Computed values

Calculations on orthorhombic MgSiN$_{2}$ with r2SCAN yield an electronic contribution to the dielectric constant from r2SCAN of 4.07.

Calculations on the Nd$_{3}$Dy$_{3}$Pb$_{2}$C$_{2}$ (11$\bar{2}$0) surface in No. 166 with r2SCAN yield a surface energy per unit area of 1.18 J m⁻².

Calculations on HfSiO4 in I41/amd (temperature: 300) with HSE06 yield a largest eigenvalue of the κ$_{l}$ tensor at 300 K (HSE06 + BTE) of 22.09 W m-1 K-1, an orientation-averaged phonon thermal conductivity at 300 K excluding phonon-isotope scattering (BTE with the HSE06 hybrid functional) of 20.05 W m-1 K-1, a four-phonon scattering fraction for heat-carrying phonons at 300 K (BTE, HSE06) of 3.5 %, a HSE06 BTE mean free path Λ$_{50}$ at 50% thermal conductivity accumulation at 300 K of 82.2 nm, a HSE06 lattice thermal conductivity in the a direction at 300 K from the phonon BTE of 18.83 W m-1 K-1 and a lattice contribution to the thermal conductivity along b at 300 K (Boltzmann transport, HSE06 hybrid functional) of 18.83 W m-1 K-1. As measured, it has a thermal conductivity of 13.3 W/(m K) (polycrystal, 97.6% dense, 303 K, laser flash and hot disk).

With r2SCAN, we obtain for PaUTi in No. 194 a D$_{calc}$ of 14.21 g cm⁻³, a decomposition energy (negative if stable) of 23 meV/atom, an E$_{coh}$ per atom of 5.53 eV per atom and a density of states at the Fermi level of 0.65 per eV per atom.

Calculations on the TiSeS (111) surface in No. 216 with r2SCAN+rVV10 yield a surface energy per unit area of 0.76 J m⁻².

Calculations on Tl$_{4}$In$_{8}$SnSi$_{2}$Te$_{19}$ in No. 5 with r2SCAN+rVV10 yield a net spin moment of 0.00 μ_B/atom.

With r2SCAN+rVV10, we obtain for Hg$_{3}$Sn in No. 221 a mean atomic volume of 24.2 A^3/atom.

Calculations on PtSnO$_{4}$ in No. 10 (nonmagnetic calculation) with r2SCAN yield a D$_{calc}$ of 9.10 g cm⁻³ and an E$_{coh}$ per atom of 4.60 eV per atom.

Calculations on Fe5AlS8 in R-3m with r2SCAN yield a D$_{calc}$ of 3.82 g cm⁻³, a decomposition energy (negative if stable) of 16 meV/atom, an E$_{coh}$ per atom of 4.28 eV per atom and a density of states at the Fermi level of 0.53 per eV per atom.

Calculations on HfZrVTe2 in I4mm with r2SCAN+D4 yield a ΔH$_{f}$ of -0.66 eV per atom.

Calculations on CaMg$_{4}$SnBi$_{2}$ in No. 38 with r2SCAN's bands fitted to HSE06's (with spin-orbit coupling) yield an E$_{g}$ of the adopted band structure in HSE06 with spin-orbit interaction of 0.12 eV.

With phonons alone in r2SCAN, at 300 K, we obtain for Au$_{5}$CdSi in No. 123 a mean free path of conduction electrons at 300 K with the r2SCAN meta-GGA of 9.8 nm.

With r2SCAN, we obtain for BeTi2O5 in Cmcm a D$_{calc}$ of 3.73 g cm⁻³, a decomposition energy (negative if stable) of 165 meV/atom and an E$_{coh}$ per atom of 6.50 eV per atom.

With r2SCANh, we obtain for orthorhombic PbZrO$_{3}$ (remark: without LO-TO splitting) a maximum zone-center phonon frequency (no LO-TO splitting) of 790 cm^-1.

Calculations on V$_{5}$Se$_{2}$S$_{6}$ in No. 12 with r2SCAN yield a net spin moment of 0.69 μ_B/atom.

With r2SCAN, we obtain for the Li$_{8}$CuAg$_{2}$AuSb$_{4}$ (102) surface in No. 121 a surface energy per unit area of 0.52 J m⁻².